Simulation summary

DFT (r2SCAN) run on Nb3Si2B2 [Immm] finished: volume = 12.7 Å³/atom
DFT (r2SCAN) run on CuAuWTe4 [I222, No. 23] finished: volume = 30.5 Å³/atom
r2SCAN+U run on BiMnHfO5 [Pbam, No. 55] finished: volume = 13.2 Å³/atom
r2SCAN+rVV10 run on NaSn2S4 [Fd-3m, No. 227] finished: volume = 24.1 Å³/atom
r2SCAN+rVV10 run on Cs4BeSb2 [R-3m, No. 166] finished: volume = 49.2 Å³/atom
HSE06+D3 run on ZnCl2 [P42/nmc] finished: volume = 23.7 Å³/atom [experiment: ZnCl2 (P21/c): volume = 25.10 Å³/atom (diffraction)]
DFT (r2SCAN) run on NiCu3 [Pm-3m, No. 221] finished: volume = 11.1 Å³/atom
r2SCAN+rVV10 run on Na2PdH4 [I4/mmm, No. 139] finished: volume = 12.7 Å³/atom
DFT (r2SCAN) run on Be2AlSi3O5N3 [Pm, No. 6] finished: volume = 9.8 Å³/atom
DFT (r2SCAN) run on Sc20Zr7N26 [R-3m, No. 166] finished: volume = 11.8 Å³/atom
DFT (r2SCAN) run on TiRe5O18 [P-3m1, No. 164] finished: volume = 13.2 Å³/atom
hybrid DFT (HSE06) run on BeGe4O9 [P63, No. 173] finished: volume = 8.7 Å³/atom
HSEsol run on α-germanium selenide [Pnma, No. 62] finished: volume = 22.5 Å³/atom [experiment: volume = 22.91 Å³/atom (diffraction)]
r2SCAN0 run on Rb2KBa2W2O8(AsO4) [P-1] finished: volume = 20.5 Å³/atom
r2SCAN+rVV10 run on BiAs (bismuth arsenide) [Pnma, No. 62] finished: volume = 27.4 Å³/atom
r2SCAN+rVV10 run on Pd2P3S [P21] finished: volume = 16.1 Å³/atom
r2SCAN+rVV10 run on SbOCl (antimony oxychloride) [P21/c, No. 14] finished: volume = 21.8 Å³/atom [experiment: volume = 22.66 Å³/atom (diffraction)]
hybrid DFT (HSE06) run on BN [Pm], no spin finished: volume = 9.4 Å³/atom [experiment: BN (F-43m): volume = 5.91 Å³/atom (diffraction)]
r2SCAN+rVV10 run on Li4Ti4Ni5Ge5 [I-4, No. 82] finished: volume = 13.2 Å³/atom
r2SCAN+D4 run on Si6As8Se3 [P3m1, No. 156] finished: volume = 24.2 Å³/atom
DFT (r2SCAN) run on CaYAs2 [R-3m, No. 166] finished: volume = 25.8 Å³/atom
r2SCAN+U run on MgNiP2O7 [C2, No. 5] finished: volume = 10.6 Å³/atom
r2SCAN+rVV10 run on KAuH3 [Cmmm, No. 65] finished: volume = 14.1 Å³/atom
DFT (r2SCAN) run on Se5S [C2, No. 5] finished: volume = 29.0 Å³/atom
DFT (r2SCAN) run on NaY4BiTe4 [R-3m] finished: volume = 30.7 Å³/atom
DFT (r2SCAN) run on LiAl2 [P63/mmc, No. 194] finished: volume = 18.1 Å³/atom
r2SCAN+rVV10 run on Sc2Al4C3O3 [P-6m2, No. 187] finished: volume = 11.0 Å³/atom
hybrid DFT (HSE06) run on CaO2 [Pa-3] finished: volume = 13.3 Å³/atom
r2SCANh run on MgTiMoO6 [P21212, No. 18] finished: volume = 10.7 Å³/atom
DFT (r2SCAN) run on TiMo2C2 [Cmcm, No. 63] finished: volume = 11.2 Å³/atom
DFT (r2SCAN) run on NiGe2O6 [P42/mnm] finished: volume = 9.1 Å³/atom
r2SCAN+U run on NaLa2FeO6 [P21/c, No. 14] finished: volume = 12.5 Å³/atom